| Crystal | Symmetry | Method | Remark | Result | lab value |
|---|---|---|---|---|---|
| Ga$_2$Au$_2$ScY | P$\bar{3}$m1, #164 | PBEsol | - | elastic constant C33 137.1 GPa; elastic constant C44 47.03 GPa; Drude plasma energy (mean over directions) 4.348 eV; Drude plasma energy (in the basal plane) 4.265 eV; Drude plasma energy (along c) 4.509 eV; resistivity times mean free path, ρλ (mean over directions) 16.65 10⁻¹⁶ Ω m² | - |
| hexagonal magnesium diboride | - | LDA | - | elastic constant C33 270.0 GPa; elastic constant C44 81.09 GPa; highest zone-centre vibration of the computed cell 777.4 cm⁻¹; Poisson's ratio (Hill average) 0.186; longitudinal speed of sound in a polycrystal 10.95 km/s; transverse speed of sound in a polycrystal 6.800 km/s | Poisson's ratio = 0.183 (ceramic, resonant ultrasound spectroscopy) |
| Bi3Sb2S | P-3m1 | PBEsol | - | elastic constant C33 69.32 GPa; elastic constant C44 39.43 GPa; Poisson's ratio (Hill average) 0.363; longitudinal speed of sound in a polycrystal 3.154 km/s; transverse speed of sound in a polycrystal 1.463 km/s; elastic Debye temperature 159.9 K | - |
| FeLiI$_4$ | I$\bar{4}$, #82 | PBEsol | not the ground state | elastic constant C33 12.13 GPa; elastic constant C44 5.18 GPa; largest spin moment on one atom 3.568 μB; Poisson's ratio (Hill average) 0.278; longitudinal speed of sound in a polycrystal 1.651 km/s; transverse speed of sound in a polycrystal 0.915 km/s | - |
| Li$_2$NaAs | R3m, #160 | PBEsol | - | elastic constant C33 33.75 GPa; elastic constant C44 7.69 GPa; Poisson's ratio (Hill average) 0.202; longitudinal speed of sound in a polycrystal 4.497 km/s; transverse speed of sound in a polycrystal 2.748 km/s; elastic Debye temperature 329.4 K | - |
| CdBaS$_2$O$_8$ | R$\bar{3}$, #148 | PBEsol | - | elastic constant C33 64.84 GPa; elastic constant C44 33.85 GPa; Poisson's ratio (Hill average) 0.289; longitudinal speed of sound in a polycrystal 4.481 km/s; transverse speed of sound in a polycrystal 2.441 km/s; elastic Debye temperature 341.4 K | - |
| In2Al2NSb3 | P3m1 | PBEsol | - | elastic constant C33 111.6 GPa; elastic constant C44 19.21 GPa; Poisson's ratio (Hill average) 0.332; Vickers hardness (empirical estimate) 3.128 GPa; longitudinal speed of sound in a polycrystal 4.005 km/s; transverse speed of sound in a polycrystal 2.006 km/s | - |
| AgSr$_2$O$_4$ | I4/mmm, #139 | LDA | - | elastic constant C33 274.0 GPa; elastic constant C44 52.96 GPa; Poisson's ratio (Hill average) 0.281; longitudinal speed of sound in a polycrystal 5.995 km/s; transverse speed of sound in a polycrystal 3.311 km/s; elastic Debye temperature 456.1 K | - |
| CoIrCaSi$_2$ | I$\bar{4}$m2, #119 | PBEsol | - | elastic constant C33 219.5 GPa; elastic constant C44 87.04 GPa; Poisson's ratio (Hill average) 0.237; longitudinal speed of sound in a polycrystal 5.880 km/s; transverse speed of sound in a polycrystal 3.454 km/s; elastic Debye temperature 456.7 K | - |
| TaAuZn4 | P6/mmm | PBEsol | - | elastic constant C33 238.6 GPa; elastic constant C44 26.18 GPa; Drude plasma energy (mean over directions) 4.964 eV; Drude plasma energy (along c) 5.961 eV; resistivity times mean free path, ρλ (mean over directions) 12.71 10⁻¹⁶ Ω m²; resistivity times mean free path, ρλ (in the basal plane) 16.33 10⁻¹⁶ Ω m² | - |
| ZrLiRbF$_6$ | P312, #149 | PBEsol | - | elastic constant C33 33.06 GPa; elastic constant C44 11.73 GPa; Poisson's ratio (Hill average) 0.303; longitudinal speed of sound in a polycrystal 3.510 km/s; transverse speed of sound in a polycrystal 1.866 km/s; elastic Debye temperature 240.5 K | - |
| GaInCa$_2$N$_2$ | P4mm, #99 | PBEsol | - | elastic constant C33 194.3 GPa; elastic constant C44 57.81 GPa; Poisson's ratio (Hill average) 0.238; longitudinal speed of sound in a polycrystal 5.527 km/s; transverse speed of sound in a polycrystal 3.239 km/s; elastic Debye temperature 418.6 K | - |
| Al$_2$Ni$_3$Mo | P4/mmm, #123 | BEEF-vdW | - | elastic constant C33 210.9 GPa; elastic constant C44 135.3 GPa; Poisson's ratio (Hill average) 0.306; longitudinal speed of sound in a polycrystal 6.281 km/s; transverse speed of sound in a polycrystal 3.322 km/s; elastic Debye temperature 476.0 K | - |
| NiRh$_2$MgC | P4/mmm, #123 | PBEsol | - | elastic constant C33 350.5 GPa; elastic constant C44 77.09 GPa; Poisson's ratio (Hill average) 0.295; longitudinal speed of sound in a polycrystal 6.541 km/s; transverse speed of sound in a polycrystal 3.524 km/s; elastic Debye temperature 509.2 K | - |
| Al$_6$Zr$_2$Y | P6/mmm, #191 | HSE06 | - | elastic constant C33 170.3 GPa; elastic constant C44 92.96 GPa; Poisson's ratio (Hill average) 0.188; longitudinal speed of sound in a polycrystal 7.028 km/s; transverse speed of sound in a polycrystal 4.358 km/s; elastic Debye temperature 538.7 K | - |
| GaIn$_3$PSb$_3$ | R3m, #160 | PBEsol | - | elastic constant C33 93.73 GPa; elastic constant C44 21.44 GPa; Poisson's ratio (Hill average) 0.290; Vickers hardness (empirical estimate) 3.596 GPa; longitudinal speed of sound in a polycrystal 3.834 km/s; transverse speed of sound in a polycrystal 2.085 km/s | - |
| Mo3IrRuAl3 | P3m1 | PBEsol | - | elastic constant C33 373.0 GPa; elastic constant C44 74.66 GPa; Poisson's ratio (Hill average) 0.319; longitudinal speed of sound in a polycrystal 6.032 km/s; transverse speed of sound in a polycrystal 3.111 km/s; elastic Debye temperature 416.9 K | - |
| CaSrNI | P$\bar{3}$m1, #164 | vdW-DF-cx | - | elastic constant C33 98.58 GPa; elastic constant C44 31.08 GPa; Poisson's ratio (Hill average) 0.236; longitudinal speed of sound in a polycrystal 4.622 km/s; transverse speed of sound in a polycrystal 2.715 km/s; elastic Debye temperature 309.8 K | - |
| Ta$_4$CP$_2$N | P$\bar{3}$m1, #164 | PBEsol | - | elastic constant C33 420.8 GPa; elastic constant C44 180.5 GPa; Poisson's ratio (Hill average) 0.285; longitudinal speed of sound in a polycrystal 5.687 km/s; transverse speed of sound in a polycrystal 3.118 km/s; elastic Debye temperature 438.8 K | - |
| GaTi$_3$C$_2$ MAX phase | - | HSE06 | - | elastic constant C33 330.6 GPa; elastic constant C44 135.9 GPa; Poisson's ratio (Hill average) 0.178; longitudinal speed of sound in a polycrystal 8.373 km/s; transverse speed of sound in a polycrystal 5.242 km/s; elastic Debye temperature 743.6 K | - |
| TiTaSi$_2$P$_2$ | P4mm, #99 | PBEsol | - | elastic constant C33 379.2 GPa; elastic constant C44 45.01 GPa; Drude plasma energy (mean over directions) 3.722 eV; Drude plasma energy (in the basal plane) 4.324 eV; Drude plasma energy (along c) 2.044 eV; resistivity times mean free path, ρλ (mean over directions) 20.47 10⁻¹⁶ Ω m² | - |
| Pd$_3$Ti$_5$ | P4/mmm, #123 | PBEsol | - | elastic constant C33 210.2 GPa; elastic constant C44 88.52 GPa; Poisson's ratio (Hill average) 0.331; longitudinal speed of sound in a polycrystal 5.646 km/s; transverse speed of sound in a polycrystal 2.838 km/s; elastic Debye temperature 380.5 K | - |